Computed values

MACE-MPA-0 (machine-learned potential) predicts that Sn5Si4C3 (space group Cm) has a shear modulus (Hill average) of 24.49 GPa, a Young's modulus (Hill average) of 65.95 GPa and a highest zone-centre vibration of the computed cell of 603.7 cm⁻¹.

PET-OMat-S (machine-learned potential) predicts that MgCdZn$_3$S$_5$ (space group R3m, no. 160) has a shear modulus (Hill average) of 25.66 GPa, a Young's modulus (Hill average) of 67.51 GPa, an elastic constant C11 of 95.57 GPa, an elastic constant C12 of 45.32 GPa, an elastic constant C13 of 38.18 GPa and an elastic constant C33 of 115.0 GPa.

PET-MAD-S 1.6+D3(BJ) (machine-learned potential) gives Ga$_2$Te$_2$ClI (space group P2/m, no. 10) a shear modulus (Hill average) of 8.28 GPa, a Young's modulus (Hill average) of 21.63 GPa and a Poisson's ratio (Hill average) of 0.306.

MACE-MPA-0 (machine-learned potential) gives ZnCdSn$_2$O$_6$ (space group Cm, no. 8) a shear modulus (Hill average) of 54.02 GPa, a Young's modulus (Hill average) of 137.2 GPa, a highest zone-centre vibration of the computed cell of 668.0 cm⁻¹, a Poisson's ratio (Hill average) of 0.270, a longitudinal speed of sound in a polycrystal of 5.239 km/s and a transverse speed of sound in a polycrystal of 2.940 km/s.

SevenNet-l3i5 (machine-learned potential) gives ordered In<sub>0.25</sub>Al<sub>0.25</sub>Ga<sub>0.5</sub>As<sub>0.25</sub>P<sub>0.25</sub>Sb<sub>0.5</sub> (space group Cm) a shear modulus (Hill average) of 24.69 GPa, a Young's modulus (Hill average) of 63.85 GPa, a highest zone-centre vibration of the computed cell of 344.9 cm⁻¹ and an energy of mixing from InGa3AsPSb2 and InAl3AsPSb2 in the Cm structure of -9.262 meV/atom.

EAM (force field) gives PtCoCuNi$_5$ (space group I2$_1$2$_1$2$_1$, no. 24) a shear modulus (Hill average) of 73.22 GPa, a Young's modulus (Hill average) of 194.6 GPa, a highest zone-centre vibration of the computed cell of 306.3 cm⁻¹, an energy of mixing from PtCoNi6 and PtCoCu6 in the P4/mmm structure of 3.853 meV/atom, a Poisson's ratio (Hill average) of 0.329 and a longitudinal speed of sound in a polycrystal of 5.046 km/s.

r²SCAN+D3(BJ) gives Ga4Se3S (space group Cm) a shear modulus (Hill average) of 20.34 GPa, a Young's modulus (Hill average) of 50.32 GPa and a Poisson's ratio (Hill average) of 0.237.

PBE+D3(BJ) gives ZB gallium monoarsenide a shear modulus (Hill average) of 40.52 GPa, a Young's modulus (Hill average) of 101.2 GPa, an elastic constant C11 of 105.6 GPa, an elastic constant C12 of 47.66 GPa, an elastic constant C44 of 50.73 GPa and a Poisson's ratio (Hill average) of 0.248. Experiment gives it a shear modulus of 46.6 GPa, a Young's modulus of 120 GPa (zincblende), a C11 of 118.1 GPa (zincblende, single crystal, pure), a C12 of 53.8 GPa (cubic, single crystal), a C44 of 59.2 GPa (cubic, single crystal) and a Poisson's ratio of 0.29 (sphalerite).

PET-MAD-S 1.6 (machine-learned potential) gives PtCuAl3 (space group P3m1) a shear modulus (Hill average) of 81.09 GPa, a Young's modulus (Hill average) of 200.1 GPa, an elastic constant C11 of 227.4 GPa, an elastic constant C12 of 71.47 GPa, an elastic constant C13 of 56.30 GPa and an elastic constant C33 of 310.0 GPa.

GGA-PBEsol predicts that Mg$_6$SbPAs$_2$ (space group Fmm2, no. 42) has a shear modulus (Hill average) of 25.73 GPa, a Young's modulus (Hill average) of 65.12 GPa, a highest zone-centre vibration of the computed cell of 348.1 cm⁻¹, an energy of mixing from Mg3PAs and Mg3SbAs in the Pm structure of -4.175 meV/atom, a Poisson's ratio (Hill average) of 0.265 and a longitudinal speed of sound in a polycrystal of 5.127 km/s.

SevenNet-l3i5 (machine-learned potential) gives PtPdSi (space group C2/m, no. 12) (remark: doubtful) a shear modulus (Hill average) of 32.48 GPa, a Young's modulus (Hill average) of 92.20 GPa, a Poisson's ratio (Hill average) of 0.419, a longitudinal speed of sound in a polycrystal of 4.493 km/s, a transverse speed of sound in a polycrystal of 1.675 km/s and an elastic Debye temperature of 225.7 K.

PET-OMat-S (machine-learned potential) gives Y$_2$Sc$_2$In$_3$N$_7$ (space group Imm2, no. 44) a shear modulus (Hill average) of 94.21 GPa, a Young's modulus (Hill average) of 236.6 GPa and a Poisson's ratio (Hill average) of 0.255.

MACE-MPA-0+D3(BJ) (machine-learned potential) gives Sb$_4$S$_3$Te$_3$ (space group Cm, no. 8) a shear modulus (Hill average) of 16.06 GPa, a Young's modulus (Hill average) of 41.55 GPa and a Poisson's ratio (Hill average) of 0.294.

PET-OMat-S (machine-learned potential) predicts that B1 aluminium arsenide has a shear modulus (Hill average) of 39.45 GPa, a Young's modulus (Hill average) of 100.4 GPa, an elastic constant C11 of 148.3 GPa, an elastic constant C12 of 36.10 GPa, an elastic constant C44 of 31.08 GPa and a Poisson's ratio (Hill average) of 0.272. In experiments on AlAs (F-43m), the shear modulus is 42.4 GPa, the Young's modulus is 116 GPa and the Poisson's ratio is 0.27.

PBE+D3(BJ) gives LaYO$_2$I$_2$ (space group Imma, no. 74) a shear modulus (Hill average) of 23.32 GPa, a Young's modulus (Hill average) of 56.84 GPa, a highest zone-centre vibration of the computed cell of 544.0 cm⁻¹, an energy of mixing from LaOI and YOI in the P4/nmm structure of 11.11 meV/atom and a Poisson's ratio (Hill average) of 0.219.

RPBE predicts that zinc blende ZnTe has a shear modulus (Hill average) of 22.00 GPa, a Young's modulus (Hill average) of 56.66 GPa, an elastic constant C11 of 63.92 GPa, an elastic constant C12 of 34.79 GPa, an elastic constant C44 of 29.00 GPa and a Poisson's ratio (Hill average) of 0.288. Experiment gives it a shear modulus of 23 GPa (polycrystal, 298 K), a Young's modulus of 61.1 GPa, a C11 of 71.1 GPa (B3, single crystal, 295 K), a C12 of 40.7 GPa (300 K), a C44 of 31.2 GPa (cubic) and a Poisson's ratio of 0.31.

PET-OMat-S (machine-learned potential) gives Co$_4$CuAg$_3$ (space group P$\bar{6}$m2, no. 187) a shear modulus (Hill average) of 45.39 GPa, a Young's modulus (Hill average) of 121.9 GPa, an elastic constant C11 of 204.9 GPa, an elastic constant C12 of 114.0 GPa, an elastic constant C13 of 78.48 GPa and an elastic constant C33 of 214.2 GPa.

MACE-MPA-0 (machine-learned potential) gives ordered PbTe<sub>0.125</sub>S<sub>0.125</sub>Se<sub>0.75</sub> (space group P2/m) a shear modulus (Hill average) of 21.48 GPa, a Young's modulus (Hill average) of 55.26 GPa, a highest zone-centre vibration of the computed cell of 189.6 cm⁻¹, an energy of mixing from Pb4SSe3 and Pb4TeSe3 in the R-3m structure of 7.280 meV/atom, a Poisson's ratio (Hill average) of 0.286 and a longitudinal speed of sound in a polycrystal of 3.034 km/s.

Stillinger-Weber (force field) gives Zn$_2$TeSe (space group Pmc2$_1$, no. 26) a shear modulus (Hill average) of 31.76 GPa, a Young's modulus (Hill average) of 83.39 GPa, a highest zone-centre vibration of the computed cell of 317.3 cm⁻¹, a Poisson's ratio (Hill average) of 0.313, a longitudinal speed of sound in a polycrystal of 4.620 km/s and a transverse speed of sound in a polycrystal of 2.410 km/s.

PET-MAD-S 1.6 (machine-learned potential) predicts that GaAlNP (space group P3m1, no. 156) has a shear modulus (Hill average) of 63.80 GPa, a Young's modulus (Hill average) of 162.1 GPa, an elastic constant C11 of 194.2 GPa, an elastic constant C12 of 68.72 GPa, an elastic constant C13 of 69.21 GPa and an elastic constant C33 of 267.5 GPa.

rigid-ion Morse (force field) gives CuAl5O8 (space group Pmna) a shear modulus (Hill average) of 116.5 GPa, a Young's modulus (Hill average) of 303.2 GPa and a highest zone-centre vibration of the computed cell of 939.4 cm⁻¹.

MACE-MPA-0 (machine-learned potential) gives Rb$_2$AgInBr$_6$ (space group Fm$\bar{3}$m, no. 225) (remark: doubtful: the cell is unstable against strain in DFT) a shear modulus (Hill average) of 8.18 GPa, a Young's modulus (Hill average) of 21.72 GPa, an elastic constant C11 of 35.37 GPa, an elastic constant C12 of 13.86 GPa, an elastic constant C44 of 6.80 GPa and a Poisson's ratio (Hill average) of 0.328.

MACE-MPA-0 (machine-learned potential) predicts that Na$_8$TiSn$_3$O$_{12}$ (space group C2, no. 5) has a shear modulus (Hill average) of 52.23 GPa, a Young's modulus (Hill average) of 129.0 GPa, a highest zone-centre vibration of the computed cell of 562.5 cm⁻¹, an energy of mixing from Na2TiO3 and Na2SnO3 in the C2/c structure of 11.46 meV/atom, a Poisson's ratio (Hill average) of 0.234 and a longitudinal speed of sound in a polycrystal of 5.869 km/s.

PET-MAD-S 1.6 (machine-learned potential) predicts that PtPdTe$_4$ (space group P2$_1$/c, no. 14) has a shear modulus (Hill average) of 11.94 GPa and a Young's modulus (Hill average) of 34.01 GPa.

PBEsol+D3 predicts that tetragonal silicon(IV) sulfide (remark: doubtful: it relaxed to a cell whose proportions differ from the given one's by over 8%) has a shear modulus (Hill average) of 24.27 GPa, a Young's modulus (Hill average) of 59.05 GPa, an elastic constant C11 of 63.85 GPa, an elastic constant C12 of 0.73 GPa, an elastic constant C13 of 37.69 GPa and an elastic constant C33 of 65.64 GPa.

r²SCAN predicts that CdO (space group Fm-3m) has a shear modulus (Hill average) of 53.47 GPa, a Young's modulus (Hill average) of 143.3 GPa, an elastic constant C11 of 222.3 GPa, an elastic constant C12 of 112.8 GPa, an elastic constant C44 of 52.61 GPa and a Poisson's ratio (Hill average) of 0.340.

DFT-LDA gives thortveitite-type cadmium pyrovanadate a shear modulus (Hill average) of 28.91 GPa, a Young's modulus (Hill average) of 79.38 GPa, a Poisson's ratio (Hill average) of 0.373, a longitudinal speed of sound in a polycrystal of 5.368 km/s, a transverse speed of sound in a polycrystal of 2.417 km/s and an elastic Debye temperature of 341.8 K.

SevenNet-l3i5 (machine-learned potential) gives Sn3Ge7 (space group Cm) a shear modulus (Hill average) of 17.34 GPa and a Young's modulus (Hill average) of 46.95 GPa.

PET-OMat-S (machine-learned potential) predicts that GaAl$_3$Sb$_3$As (space group Amm2, no. 38) has a shear modulus (Hill average) of 29.62 GPa, a Young's modulus (Hill average) of 74.38 GPa, a highest zone-centre vibration of the computed cell of 334.5 cm⁻¹, an energy of mixing from GaAl3As4 and GaAl3Sb4 in the Amm2 structure of 31.90 meV/atom, a Poisson's ratio (Hill average) of 0.256 and a Vickers hardness (empirical estimate) of 4.472 GPa.

GGA-PBE predicts that Al$_2$AsP (space group P$\bar{4}$m2, no. 115) has a shear modulus (Hill average) of 43.35 GPa, a Young's modulus (Hill average) of 109.0 GPa, an energy of mixing from AlAs and AlP in the F-43m structure of 8.086 meV/atom, a Poisson's ratio (Hill average) of 0.257, a longitudinal speed of sound in a polycrystal of 6.652 km/s and a transverse speed of sound in a polycrystal of 3.804 km/s.

PET-MAD-S 1.6 (machine-learned potential) predicts that Hf$_3$AlC (space group Cmcm, no. 63) has a shear modulus (Hill average) of 87.71 GPa, a Young's modulus (Hill average) of 213.5 GPa, a highest zone-centre vibration of the computed cell of 557.5 cm⁻¹, a Poisson's ratio (Hill average) of 0.217, a longitudinal speed of sound in a polycrystal of 4.682 km/s and a transverse speed of sound in a polycrystal of 2.815 km/s.

SevenNet-0 (machine-learned potential) predicts that CoPtAl$_2$ (space group P4/mmm, no. 123) has a shear modulus (Hill average) of 35.61 GPa, a Young's modulus (Hill average) of 99.81 GPa, an elastic constant C11 of 180.8 GPa, an elastic constant C12 of 151.5 GPa, an elastic constant C13 of 164.6 GPa and an elastic constant C33 of 218.2 GPa.